We ran LDA on a (10-10)-oriented surface of Ga2Ir (P-62m) (6.1-Å-thick slab) and found that its workfunction is 4.93 eV. We ran r2SCAN-L on Ti substituting for Cr (site 2 of 2) in WMo2CrN4 (P3m1) (25% Ti) and found that its density of states N(E) averaged over approximately EF ± 0.4 eV is 0.492 states/eV per atom. We ran rVV10 on BrRhTe (P2_1/m) and found that its E_f is -0.52 eV per atom. When sodium zinc arsenate (I-4) is calculated with SevenNet-l3i5 (machine-learned potential), the compression modulus is 37 GPa. When Pt2ScZn (P4/mmm) is calculated with LDA, the calculated energy band gap is 0.00 eV. We ran r²SCAN on HfN3Zr5 (Cmmm) and found that its density of states N(E) averaged over approximately EF ± 0.4 eV is 0.446 states/eV per atom. We ran PET-OMat-S (machine-learned potential) on a neutral Ag-on-Ca antisite in SrCaAgBi (F-43m) (32-atom cell, from the pure elements) and found that its defect formation energy is 1.56 eV. We ran PBEsol+SOC on a (1 1 1)-oriented surface of Ge3U (Pm-3m) (7.2-Å-thick slab) and found that its workfunction is 4.06 eV. When a (1 1 0)-oriented surface of Ca2CuNiSn4 (Amm2) (7.8-Å-thick slab) is calculated with HSE06, the density of states N(E) averaged over approximately EF ± 0.2 eV is 0.483 states/eV per atom. We ran GGA-PBEsol on neutral antisite Ti on the Mo sublattice (Ti_Mo) in MoN2Ti2Zr (P2/m) (relative to the pure elements, supercell of 24 atoms) and found that its defect formation energy is -1.17 eV. When 1T-platinum disulfide (P-3m1) is calculated with GFN1-xTB (tight binding), the V/N is 16.1 Å³/atom. Measurements on it find a volume of 18.26 Å³/atom (diffraction). We ran HSEsol+SOC on AuCu3Li16 (I4/m) (remark: doubtful: it includes the strain energy of another functional's geometry) and found that its formation energy referenced to the I4/m phases of AuLi4 and CuLi4 is -0.361 meV/atom.